DFT results

Within DFT (r2SCAN), WNbO4 (P-421m) is found to have an average volume per atom of 11.5 Å³ per atom.

Pb3HfZrTiO9 (P3m1, #156) (+1% biaxial strain parallel to (0001)) was studied in DFT (r2SCAN), where its average volume per atom equals 13.9 Å³ per atom.

Within AM05, Ga2Te3 (Cc, #9) is found to have an average volume per atom of 31.6 Å³ per atom.

Zr3Fe4Sb2 (P-62m) was studied in DFT (PBEsol), where its average volume per atom equals 16.3 Å³ per atom.

Within PET-OMat-S (machine-learned potential), FeSb (Cmcm, #63) (+0.5% biaxial strain parallel to (001)) is found to have an average volume per atom of 17.6 Å³ per atom.

Within DFT (PBEsol), Hf4Mo2CN5 (P-3m1, #164) is found to have an average volume per atom of 10.9 Å³ per atom.

Within PBE+D3, ZnGa2Te4 (Fmm2, #42) is found to have an average volume per atom of 30.1 Å³ per atom.

Within optB88-vdW, SnGe3S4 (Pm) (+0.5% uniaxial strain along [100]) is found to have an average volume per atom of 23.3 Å³ per atom.

Experimentally, unstrained AgInSe2 (I-42d) has a volume of 27.27 Å³/atom (diffraction). Within optB88-vdW, AgInSe2 (R-3m, #166) (+0.8% [1-100] uniaxial strain) is found to have an average volume per atom of 23.5 Å³ per atom.

WFe (Cmmm, #65) (-2% [001] uniaxial strain) was studied in DFT (PBEsol), where its average volume per atom equals 13.2 Å³ per atom.

γ′-Co4N (+1.6% [111] uniaxial strain) was studied in SevenNet-l3i5 (machine-learned potential), where its average volume per atom equals 10.4 Å³ per atom.

Cu3Au-type PtNi3 was studied in CHGNet 0.3.0 (machine-learned potential), where its average volume per atom equals 12.1 Å³ per atom.